Sn₃InIr₂Ca₂ (Cm, No. 8), Snᵢ⁰, supercell of 32 atoms by GGA-PBEsol → density of states within about 0.4 eV of the Fermi level 0.361 states/eV per atom
V₂AlScO₈ (I4̄m2, No. 119) by TM (remark: doubtful: the cell and its end members may not have kept one structure) → energy of mixing from ScVO4 and AlVO4 in the I41/amd structure 64.45 meV/atom
AgBaSeF(100) surface (P4/nmm, No. 129), d_slab = 6.5 Å by optPBE-vdW → calculated band gap 0.84 eV
CaBaGe (Pnma, No. 62) by LDA (remark: doubtful: it includes the strain energy of another functional's geometry) → energy of formation -0.65 eV per atom
RuCs₄O₄(100) surface (I4/m, No. 87), d_slab = 12.8 Å by HISS (remark: not the ground state) → ionization potential 3.07 eV
LuSeO3F (P21/m), (010) surface, 6.9 Å film by r2SCAN+D4 → ionization potential 6.95 eV
PdNiPt₈La₂ (P6̄m2, No. 187) by GGA-PBEsol → longitudinal speed of sound in a polycrystal 4.414 km/s, transverse speed of sound in a polycrystal 2.277 km/s, elastic Debye temperature 290.6 K
SrGaTaO5 (C2/c), (110) surface, 10.4 Å film by GGA-PBEsol → ionization potential 5.93 eV
ordered La₄Ge₂.₅Sn₀.₅ (I4̄, No. 82) by vdW-DF2 → density of states within about 0.4 eV of the Fermi level 0.584 states/eV per atom
MnZnSiO₅ (P1̄, No. 2), Va_O⁰ (site 5 of 5), relative to the pure elements, supercell of 32 atoms by r²SCAN (remark: not the ground state) → defect formation energy 2.80 eV
IrCo₃Nb₄ (Pm, No. 6) by MACE-MPA-0 (machine-learned potential) → elastic Debye temperature 303.3 K
ordered RbAgCd₀.₅Hg₀.₅Se₂ (C222, No. 21) by r²SCAN → bulk modulus 27 GPa
WO₃ (tungstia) (P4̄2₁m, No. 113) by r²SCAN → lattice constant a 7.565 Å, lattice constant c 3.898 Å
Cd3Hg4ZnTe8 (Pm), neutral Te-on-Hg antisite (site 2 of 4), 32-atom cell by r²SCAN → mean outward shift of the defect site's first shell of neighbours 0.130 Å, largest shift of a host atom 1.105 Å
CaRuO₃ (calcium ruthenium trioxide) (Pnma, No. 62), (001) facet, d_slab = 5.3 Å by HSEsol (remark: doubtful) → calculated band gap 0.64 eV [experimental value: bulk CaRuO3 (Pnma): band gap 0 eV (a metal, no gap)]
ZnInF5 (C2/c), Se substituting for F (site 1 of 3), 1 in 20 by GAM → calculated widest gap near the Fermi level 1.183 eV, calculated gap between filled and empty levels 1.183 eV
HgLiK₂F₆ (Fm3̄m, No. 225) by LDA → volume 13.5 Å³ per atom
ZrRuIn, (010) film, about 12 Å thick ({001} on the underlying tetragonal axes), with Zn for the outermost In by HSE → density of states within about 0.2 eV of the Fermi level 0.567 states/eV per atom
ZrMoO4 (I41/amd) by HSE → energy of formation -2.66 eV per atom
Rh2Co4Pt (R3m) by r²SCAN → volume 12.6 Å³ per atom
Mn4RhCo3 (I4/mmm), (100) surface, 4.0 Å film by AM05 (remark: doubtful: it includes the strain energy of another functional's geometry) → surface energy 3.05 J/m²
ordered MnCoSi₀.₇₅Ge₀.₂₅ (Pm, No. 6) by PET-OMat-S (machine-learned potential) → energy of mixing from MnCoSi and MnCoGe in the Pnma structure 1.876 meV/atom
D022 vanadium trialuminide (I4/mmm, No. 139) by LDA → density of states within about 0.4 eV of the Fermi level 0.302 states/eV per atom
In₆Ag₃Sr₂ (P6̄2m, No. 189) by PET-MAD-S 1.6 (machine-learned potential) → lowest optical phonon at the zone centre (negative if imaginary) 41.76 cm⁻¹